DFT results

* Mg4CdZnS6 in P2/m, at 8 GPa: TASK mean electron mass 0.37 electron masses
* TiPdNi4 in F-43m: EAM (force field) volume 12.7 Å³ per atom
* tetragonal barium tungstate, started as I41/a: GGA-PBEsol volume 16.4 Å³ per atom
* CuCrO2 in P63/mmc: MACE-MPA-0 (machine-learned potential) volume 11.5 Å³ per atom [observed: volume = 10.92 Å³/atom (diffraction)]